{"formula": "KLaRu2O6", "sg": "Amm2", "case": "+1.2% biaxial strain in the (001) plane", "xc": "PBEsol", "average volume per atom [Å^3/atom]": 12}
{"formula": "In2AlSbAs2", "sg": "P3m1", "xc": "PBE", "average volume per atom [Å^3/atom]": 30}
{"formula": "TiO2", "sg": "P3121", "case": "-1% uniaxial strain along [0001]", "xc": "Buckingham (force field)", "average volume per atom [Å^3/atom]": 21, "expt.": "unstrained TiO2 (P42/mnm): volume = 10.38 Å³/atom (diffraction)"}
{"formula": "Gd4Rh9Si5", "sg": "R-3m", "xc": "PBE+U", "average volume per atom [Å^3/atom]": 17}
{"formula": "Y2O3", "sg": "C2/m", "case": "at 2 GPa", "xc": "PBEsol", "average volume per atom [Å^3/atom]": 13, "expt.": "Y2O3 (Ia-3) at ambient pressure: volume = 14.89 Å³/atom (diffraction)"}
{"formula": "Bi2Te3", "sg": "R-3m", "xc": "PBE+D3(BJ)", "average volume per atom [Å^3/atom]": 34, "expt.": "volume = 33.95 Å³/atom (diffraction)"}
{"formula": "CuPt-ordered GaAs0.5Sb0.5", "sg": "R3m", "xc": "PBE", "average volume per atom [Å^3/atom]": 27}
{"formula": "W3ZrSi5", "sg": "Cm", "xc": "optB88-vdW", "average volume per atom [Å^3/atom]": 15}
{"formula": "scacchite (MnCl2)", "sg": "R-3m", "xc": "vdW-DF-C09", "remark": "not the ground state", "average volume per atom [Å^3/atom]": 22}
{"formula": "ZrPtS4", "sg": "C2/m", "case": "+1.5% biaxial strain in the (100) plane", "xc": "PET-OMat-S+D3(BJ) (machine-learned potential)", "average volume per atom [Å^3/atom]": 21}
{"formula": "Ti3CrCN3", "sg": "Cm", "case": "-3% uniaxial strain along [001]", "xc": "r²SCAN", "average volume per atom [Å^3/atom]": 9}
{"formula": "LiMnO2", "sg": "C2/m", "case": "at 10 GPa", "xc": "PBEsol", "average volume per atom [Å^3/atom]": 8, "expt.": "LiMnO2 (Pmmn) at ambient pressure: volume = 9.24 Å³/atom (diffraction)"}
{"formula": "AuInSn2", "sg": "P-3m1", "xc": "PET-MAD-S 1.6 (machine-learned potential)", "average volume per atom [Å^3/atom]": 26}
{"formula": "TiTaCN", "sg": "R3m", "xc": "PET-OMat-S (machine-learned potential)", "average volume per atom [Å^3/atom]": 11}
{"formula": "MnZn3", "sg": "P63/mmc", "case": "-1% uniaxial strain along [1-100]", "xc": "PBEsol", "average volume per atom [Å^3/atom]": 13, "expt.": "unstrained MnZn3 (Pm-3m): volume = 14.38 Å³/atom (diffraction)"}
{"formula": "NbCl5", "sg": "P21/c", "xc": "r2SCAN+D3(BJ)", "average volume per atom [Å^3/atom]": 29, "expt.": "volume = 26.72 Å³/atom (diffraction)"}
{"formula": "TiSiO4", "sg": "F-43m", "xc": "PBE", "average volume per atom [Å^3/atom]": 21}
{"formula": "ordered Sb2Se1.5Te1.5", "sg": "P2/m", "xc": "PET-OMAD-S+D3(BJ) (machine-learned potential)", "average volume per atom [Å^3/atom]": 27}
{"formula": "ordered P2Se0.5S2.5", "sg": "Cm", "case": "at 0.5 GPa", "xc": "PET-MAD-S 1.6+D3(BJ) (machine-learned potential)", "average volume per atom [Å^3/atom]": 20}
{"formula": "GeGa2Sb2Te7", "sg": "P3m1", "xc": "r2SCAN+rVV10", "average volume per atom [Å^3/atom]": 29}
{"formula": "Ga3AsSb2", "sg": "I-4m2", "xc": "PBE", "average volume per atom [Å^3/atom]": 28}
{"formula": "YAlO3", "sg": "Imma", "case": "+1.5% uniaxial strain along [001]", "xc": "PBE", "average volume per atom [Å^3/atom]": 10, "expt.": "unstrained YAlO3 (P63/mmc): volume = 12.34 Å³/atom (diffraction)"}
{"formula": "hexagonal close-packed Ti", "xc": "GFN1-xTB (tight binding)", "average volume per atom [Å^3/atom]": 18, "expt.": "volume = 17.66 Å³/atom (diffraction)"}
{"formula": "Hf2Zr2S7Se", "sg": "Cm", "xc": "PBEsol", "average volume per atom [Å^3/atom]": 23}